- CdZn3S2Se2 (space group P3m1), -1.2% equibiaxial strain in (0001): PBE lowest optical phonon at the zone centre (negative if imaginary) 34.68 cm⁻¹
- SnGeSe2 (space group Pmc21): r²SCAN (remark: doubtful: it includes the strain energy of another functional's geometry) formation energy -0.30 eV/atom
- Hf3ZrS8 (space group P2/m): GLLB-SC hole mass (harmonic mean over directions) 0.731 m_e
- WP2 (space group Cmc21), under uniaxial strain of +1% in the [010] direction: PET-MAD-S 1.6 (machine-learned potential) energy relative to the unstrained cell 1.506 meV/atom, uniaxial stress, positive in tension 3.303 GPa
- Ga6P3AsSb2 (space group Pm): SevenNet-0 (machine-learned potential) lowest optical phonon at the zone centre (negative if imaginary) 41.03 cm⁻¹
- Sc2BiAlO6 (space group R3): PBE formation energy -2.73 eV/atom
- W2Mo2S5Se3 (space group P3m1), +2.4% biaxial strain in the (0001) plane: r²SCAN+D3(BJ) lowest optical phonon at the zone centre (negative if imaginary) 17.40 cm⁻¹
- B2NP (space group P-6m2): LDA volume 13.0 Å³/atom
- RuFe3C4 (space group R3): PET-OMat-S (machine-learned potential) lowest optical phonon at the zone centre (negative if imaginary) 178.6 cm⁻¹
- β-Co: PBE+rVV10L density of states within about 0.2 eV of the Fermi level 1.173 states/eV per atom, mean Fermi velocity 3.730 10⁵ m/s, spin polarisation near the Fermi level -74.24 %, shear modulus (Hill average) 106.7 GPa, Young's modulus (Hill average) 275.6 GPa, elastic constant C11 306.0 GPa [measured: Young's modulus = 199.7 GPa (β (fcc), 298 K), C11 = 225 GPa (298 K); Co (hcp (A3), P63/mmc): shear modulus = 79.92 GPa]
- PbSnBr6 (space group R3): PBE+D3(BJ) density 4.907 g/cm³, mean distance to the nearest neighbour 2.698 Å, lattice constant a 7.208 Å, lattice constant c 18.17 Å, mean distance from the Br site to its 2 nearest neighbours 2.848 Å
- InS (space group P-6m2), on the lattice of InSe: GW (G0W0@PBE) calculated band gap 0.97 eV [measured: unstrained InS (Pnnm): band gap = 1.9 eV (single crystal, 300 K, optical measurements)]
- Ti4In2SiO (space group P-3m1): r²SCAN density of states at the Fermi level 0.751 states/eV per atom
- Zr5Te2Se2 (space group C2/m), (100)-plane biaxial strain: +2%, cell clamped out of plane: LDA density of states within about 0.2 eV of the Fermi level 0.594 states/eV per atom, energy relative to the unstrained cell 9.239 meV/atom, mean in-plane stress, positive in tension 3.222 GPa
- MgCdZnO3 (space group P21), +3% equibiaxial strain in (001): r²SCAN longest distance from Mg to its first shell of neighbours 2.014 Å, strain normal to the (001) plane -6.282 %
- MgNb2O6 (space group P42/mnm), -0.5% equibiaxial strain in (001): PBEsol hole mass (harmonic mean over directions) 1.866 m_e, energy relative to the unstrained cell 0.677 meV/atom, mean in-plane stress, positive in tension -1.563 GPa